DFT results

In5RhCe (P4/mmm), point defect Au_Rh, 1 out of 4 by GGA-PBEsol -> unit-cell edge length a 4.659 Å, unit cell dimension c 7.431 Å, mean dopant–neighbour distance over the 8 closest atoms 2.825 Å, change in cell volume per atom 1.271 %
MnNaRb2F6 (I4/mmm) by HSE -> unit-cell edge length a 5.935 Å, unit cell dimension c 8.791 Å, volumetric mass density 3.891 g/cm^3, nearest-neighbor distance averaged over all atoms 2.177 Å, closest atom–atom distance 1.864 Å [experiment: a = 5.915, c = 8.66 Å (diffraction)]
InNaK2Br4 (P2/m), point defect Ni_In, 1 out of 4 by HSE -> unit-cell edge length a 7.914 Å, unit-cell parameter b 4.526 Å, unit cell dimension c 8.035 Å, mean dopant–neighbour distance over the 6 closest atoms 2.899 Å, change in cell volume per atom -3.827 %
Zn3Sb2 (P-1) by GGA-PBEsol -> unit-cell edge length a 4.404 Å, unit-cell parameter b 7.554 Å, unit cell dimension c 8.496 Å, volumetric mass density 6.001 g/cm^3, nearest-neighbor distance averaged over all atoms 2.563 Å, closest atom–atom distance 2.534 Å [experiment: Zn3Sb2 (orthorhombic): density = 6.33 g/cm³]